crystal  space group  case  functional  remark  result  measured
YbOBr  P4/nmm  I substituting for Br, 1 in 8  r2SCAN+D3(BJ)  doubtful  theoretical widest gap near the Fermi level 4.619 eV; theoretical gap between filled and empty levels 0.000 eV  -
ordered Cd2Sn2.5Ge0.5O8  P-1  neutral tin self-interstitial, 26-atom host supercell  GW (G₀W₀@r2SCAN)  -  theoretical widest gap near the Fermi level 1.654 eV; theoretical gap between filled and empty levels 1.654 eV  -
SrMoN3  P1  -  MN15  -  theoretical widest gap near the Fermi level 3.159 eV; theoretical gap between filled and empty levels 3.159 eV  -
TiBi2FeO6  R3  neutral vacancy on the bismuth sublattice (site 2 of 2), 30-atom host supercell  TM  doubtful  theoretical widest gap near the Fermi level 1.025 eV; theoretical gap between filled and empty levels 1.025 eV  -
BeZnTe2  Pmc2_1  -  r2SCAN+rVV10  -  theoretical widest gap near the Fermi level 1.980 eV; theoretical gap between filled and empty levels 1.980 eV  -
Cs4AuBr3  Cmmm  -  SOGGA  -  theoretical widest gap near the Fermi level 3.362 eV; theoretical gap between filled and empty levels 3.362 eV  -
beta-Sr2SiO4  P21/c  Mg substituting for Si, 1 in 4  TASK  -  theoretical widest gap near the Fermi level 5.585 eV; theoretical gap between filled and empty levels 0.889 eV  -
Sc3InAl2N6  Cm  neutral antisite indium on the aluminum sublattice (5-fold site), 36-atom host supercell  HSE06 hybrid DFT  -  theoretical widest gap near the Fermi level 2.602 eV; theoretical gap between filled and empty levels 2.602 eV  -
R-phase BiFeO3  -  zirconium atom occupying an iron lattice site, 1-in-8 replacement  r2SCAN0  doubtful  theoretical widest gap near the Fermi level 1.833 eV  -
KTaO3  C2/m  neutral Li interstitial, 30-atom cell  GAM  -  theoretical widest gap near the Fermi level 3.872 eV; theoretical gap between filled and empty levels 0.317 eV  KTaO3 (Pm-3m): band gap = 3.6 eV (n-type)
MgBiO3  R3  lead atom occupying a bismuth lattice site (site 1 of 2), doped with 12.5% lead  HSE06 hybrid DFT  -  theoretical widest gap near the Fermi level 1.111 eV; theoretical gap between filled and empty levels 0.000 eV  -
KHgC3N3S3  P2_1/m  boron atom occupying a carbon lattice site (site 3 of 3), 1-in-12 replacement  HSE06 hybrid DFT  -  theoretical widest gap near the Fermi level 1.638 eV; theoretical gap between filled and empty levels 1.533 eV; net spin moment of the cell 1 μB; largest spin moment on one atom 0.367 μB  -
InGaS3  P6_1  lead atom occupying an indium lattice site, 1-in-6 replacement  HSE06 hybrid DFT  -  theoretical widest gap near the Fermi level 1.985 eV; theoretical gap between filled and empty levels 0.000 eV  undoped InGaS3 (P61): band gap = 2.73 eV (imaging spectroscopic ellipsometry)
ordered HfS0.5Se1.25Te0.25  Pm  -  GW (G₀W₀@r2SCAN)  -  theoretical widest gap near the Fermi level 0.619 eV; theoretical gap between filled and empty levels 0.619 eV  -
Li4UO5  I4/m  phosphorus atom occupying an oxygen lattice site (next to 5 Li and 1 U), 1-in-20 replacement  HSE06 hybrid DFT  doubtful  theoretical widest gap near the Fermi level 1.522 eV  -
Ga2Al3BN6  R3  neutral vacancy on the aluminum sublattice, 48-atom host supercell  HSE06 hybrid DFT  -  theoretical widest gap near the Fermi level 2.141 eV; theoretical gap between filled and empty levels 1.478 eV; net spin moment of the cell 3 μB; largest spin moment on one atom 0.590 μB  -
MgCd2Te3  P2_1  neutral vacancy on the tellurium sublattice (site 3 of 3), 24-atom host supercell  PBE0  -  theoretical widest gap near the Fermi level 2.488 eV; theoretical gap between filled and empty levels 2.488 eV  -
ordered Cd0.25Zn0.75S0.625Te0.375  P3m1  neutral antisite sulfur on the tellurium sublattice (site 1 of 3), 48-atom host supercell  HSE12s  -  theoretical widest gap near the Fermi level 0.578 eV; theoretical gap between filled and empty levels 0.578 eV  -
SnGa4S7  Pc  chlorine atom occupying a sulfur lattice site (site 4 of 7), 1-in-14 replacement  BEEF-vdW  -  theoretical widest gap near the Fermi level 1.543 eV; theoretical gap between filled and empty levels 0.000 eV  undoped SnGa4S7 (monoclinic, Pc): band gap = 3.1 eV
ordered Ga0.75Al0.25Sb  C222_1  neutral vacancy on the gallium sublattice (site 1 of 2), 32-atom host supercell  HSE06 hybrid DFT  -  theoretical widest gap near the Fermi level 0.641 eV; theoretical gap between filled and empty levels 0.000 eV  -
Ba2Ca2As2O  I4/mmm  -  HSE06 hybrid DFT  -  theoretical widest gap near the Fermi level 1.124 eV; theoretical gap between filled and empty levels 1.124 eV  -
cubic antiperovskite Ca3GeO  Pm-3m  titanium atom occupying a calcium lattice site, 1-in-24 replacement  HSE06 hybrid DFT  doubtful: a hybrid seldom loses a moment, so this one has probably kept a false state from its start  theoretical widest gap near the Fermi level 0.366 eV; theoretical gap between filled and empty levels 0.366 eV; net spin moment of the cell 0.000 μB; largest spin moment on one atom 0.036 μB  Ca3GeO (Imma): optical gap = 0.8 eV (from a Tauc plot for a direct gap, at room temperature, by diffuse reflectance, on a pressed powder)
ordered Rb0.5K0.5SrI3  R3  -  HSE06 hybrid DFT  -  theoretical widest gap near the Fermi level 5.103 eV; theoretical gap between filled and empty levels 5.103 eV  -
CsSrCO3F  Amm2  potassium atom occupying a strontium lattice site, 1-in-4 replacement  GGA-PBEsol  doubtful: it relaxed to a cell whose proportions differ from the given one's by over 8%  theoretical widest gap near the Fermi level 4.450 eV; theoretical gap between filled and empty levels 0.170 eV  -